When Fe4C (space group No. 221) (fixed V4C cell) is calculated with PBEsol, the net moment is 2.00 μB/atom.
When MnCoGa2 (space group No. 139) (-0.75% uniaxial deformation along [001]) is calculated with PBE, the net moment is 0.00 μB/atom. As measured, unstrained MnCoGa2 (Fm-3m) has a saturation moment per atom of 0.335 μB (5 K, magnetometry).
We ran LDA on CrCuSeTe (space group P3m1) (+1.6% uniaxial strain along [0001]) and found that its net moment is 0.76 μB/atom.
We ran PBE on ordered CuMnAs0.5Sb0.5 (space group No. 99) (remark: not the ground state) and found that its net moment is 1.19 μB/atom.
We ran LAK on LiCo3C (space group No. 221) and found that its net moment is 1.03 μB/atom.
When CoAgAl2 (space group P4/mmm) (spins ferromagnetic) is calculated with LDA, the net moment is 0.09 μB/atom.
We ran r2SCAN on Ba2CaV2O8 (space group No. 166) and found that its net moment is 0.00 μB/atom.
We ran LDA (VWN) on CoZrH3 (space group Cmcm) (spins ferromagnetic) (remark: doubtful) and found that its net moment is 0.00 μB/atom.
When MoCu2Al (space group F-43m) (on the lattice of NiCu2Al) is calculated with PBEsol (remark: doubtful), the net moment is 0.14 μB/atom.
We ran r2SCAN on Gd2SeP (space group No. 166) ((0001) in-plane biaxial strain of +1.5%) and found that its net moment is 0.00 μB/atom.
We ran revPBE on a 2D sheet of VSe2 and found that its net moment is 0.36 μB/atom.
When Fe3AlH (space group No. 221) (-0.8% uniaxial deformation along [110]) is calculated with LDA, the net moment is 1.18 μB/atom.